Simulation summary

r²SCAN predicts that Ca3Pd2Al9 (Immm) has a number of 4d electrons per palladium atom in filled states of 9.4, a centroid of the occupied Pd 4d PDOS (EF = 0) of -3.71 eV, a number of 3p electrons per aluminum atom in filled states of 2.5 and a centroid of the occupied Al 3p PDOS (EF = 0) of -2.83 eV. r²SCAN gives Pd8Ga2Al (C2/m) a mean atomic volume of 14.7 A^3/atom. r²SCAN gives V2RhIr9 (P4/mmm) an E_f of -0.35 eV/atom. r²SCAN gives Y3Ni2Ru (P4/mmm) a CIE 1976 lightness of 74, a CIE a* of 4, a CIELAB yellow-blue coordinate b* of 3 and a chroma C* of 5. r2SCAN+rVV10 predicts that C6H9ClCuN2O4 (P-1) has a net spin moment of 0.00 μB per atom. r2SCAN+rVV10 predicts that La5AuS4 (C2/m) has a reflectance at 450 nm of 16 %, a reflectance at 550 nm of 29 %, a reflectance at 633 nm of 53 % and a reflectance at 650 nm of 57 %. r²SCAN predicts that CaZn2Ga2 (I4/mmm) has an interband imaginary permittivity ε″ at 3 eV of 17 and an interband imaginary permittivity ε″ at 5 eV of 5.7. r²SCAN predicts that wurtzite-derived Zn2PN3 has a mean Bader basin volume V_Bader of Zn of 10.1 Å³, a mean Bader basin volume V_Bader of P of 3.6 Å³ and a mean Bader basin volume V_Bader of N of 13.0 Å³. HSE06 gives Sr2SmCu2TaO8 (P4/mmm) (remark: 4f levels left out) a calculated bandgap energy of 2.87 eV. r²SCAN gives Rh4CuGe2 (R-3m) an E_f of -0.41 eV/atom. r2SCAN+rVV10 predicts that CsZnPuCl6 (P312) has a valence-band separation Ev1 − Ev2 within the VBM spin channel of 0.15 eV and a depth of the opposite-spin valence-band top below the VBM of 2.46 eV. r2SCAN + SOC gives SrAgAsO4 (Cmcm) a valence-band spin splitting Δv of 0.00 meV, a VB spin-splitting coefficient α of 0.00 eV Å, an energy separation of the spin-split conduction bands of 0.00 meV and a spin-splitting coefficient α for conduction electrons of 0.00 eV Å. r²SCAN gives Li4BiCuO6 (C2) a hole effective mass at 11° from the a axis of 4.6 m_e, a hole mass along the b-axis of 6.4 m_e and a hole effective mass mh* at 11° from the (001) normal of 21 m_e. r2SCAN+rVV10 gives K2TlPbBr6 (P21/c) a mean Bader basin volume V_Bader of K of 22.4 Å³, a mean Bader basin volume V_Bader of Tl of 24.9 Å³, a mean Bader basin volume V_Bader of Pb of 24.2 Å³ and a mean Bader basin volume V_Bader of Br of 41.6 Å³. r²SCAN predicts that ThCo2Ge2 (I4/mmm) has an absorption cross section per particle volume (C_abs/V) for a small sphere immersed in water, 400 to 700 nm of 13 μm²/μm³ and an absorption cross section per particle volume (C_abs/V) for a small sphere immersed in water, 700 to 1350 nm of 8.5 μm²/μm³. r²SCAN gives ScZr2Au (P4mm) an elastic stiffness constant C11 of 160 GPa, an elastic stiffness constant C12 of 47.0 GPa, an elastic stiffness constant C13 of 82.9 GPa, an elastic stiffness constant C33 of 122 GPa, an elastic stiffness constant C44 of 60.5 GPa and an elastic stiffness constant C66 of 33.3 GPa. r²SCAN gives YMg2GeN (P4/mmm) a calculated bandgap energy of 0.00 eV. r²SCAN predicts that Heusler Co2FeGe (Fm-3m) has a shortest Co–Fe bond length of 2.47 angstrom and a shortest Co–Ge bond length of 2.47 angstrom. r2SCAN+rVV10 gives GaCrTe3 (Pnma) a mean Bader basin volume V_Bader of Ga of 17.4 Å³, a mean Bader basin volume V_Bader of Cr of 12.5 Å³ and a mean Bader basin volume V_Bader of Te of 39.1 Å³. r²SCAN predicts that Zr4IrCu3 (R-3m) has a shortest Zr–Cu bond length of 2.73 angstrom and a shortest Zr–Ir bond length of 2.81 angstrom. r2SCAN+rVV10 gives CaPu2Br6 (C2/m) an avg. Bader charge (Ca) of 1.56 e, an avg. Bader charge (Pu) of 1.50 e and an avg. Bader charge (Br) of -0.76 e. r²SCAN predicts that GdNi2B2C (I4/mmm) has a magnetic polarization J of 1.30 T and a spin polarization of the density of states at the Fermi level of 4 %. In experiments on it, the saturation moment per atom is 1.2 μB (single crystal, in a saturating field, 1.5 K, extraction magnetometry). r²SCAN predicts that HfCu7Al5 (Imm2) has an E_f of -0.30 eV/atom. r²SCAN gives Ag2Pd(NO2)4 (P21/c) an energy separation ΔE to the next valence band of 0.00 eV. HSE06 gives ordered Ba0.5Sr0.5Fe2O4 (Cmc21) a magnitude of the largest Fe magnetic moment within atomic spheres of 3.72 μ_B. r²SCAN predicts that Ti3Co2Sn3 (P-62m) has a G of 67.3 GPa, an elastic modulus of 170 GPa, a lateral contraction ratio ν of 0.26, a density ρ of 7.57 g/cm³, a bulk modulus of 118 GPa and an elastic anisotropy index Aᵁ of 0.11. r²SCAN gives Ba7Ir12B12 (R-3m) a partial DOS of Ba 5d states at EF per eV and Ba atom of 0.26, a partial DOS of Ir 5d states at EF per eV and Ir atom of 0.25 and a partial DOS of B 2p states at EF per eV and B atom of 0.15. r2SCAN+rVV10 shifted to the HSE06 gap predicts that C10H10Cl6OZr (P-1) has a real part of the refractive index at 589 nm with the electric field 46° off the b axis of 1.74, a n(589 nm) at 42° from the a axis of 1.88 and a refractive index n for 589 nm light polarised at 12° to the c axis of 1.98. r²SCAN predicts that Y2NiRh4B4 (Fmmm) has a mean Bader basin volume V_Bader of Y of 14.2 Å³, a mean Bader basin volume V_Bader of Ni of 12.4 Å³, a mean Bader basin volume V_Bader of Rh of 16.4 Å³ and a mean Bader basin volume V_Bader of B of 9.0 Å³. r²SCAN gives MgZr2Au6 (C2/m) an unscreened plasma energy of the conduction electrons of 3.69 eV, a lowest principal unscreened plasma frequency of 3.33 eV, an energy of the lowest-lying plasmon of 11.70 eV, a solar absorptance αs (opaque) of 47 %, a daylight transmission at 10 nm thickness of 22 % and a spectral width of the indefinite-permittivity range of 0.00 eV. r²SCAN gives KPtF6 (R-3) an ε1 at 633 nm of 4.1 and an ε″(633 nm) of 0.75. r²SCAN predicts that PdGa3Sn (P21/m) has a DOS at EF of 0.31 per eV per atom.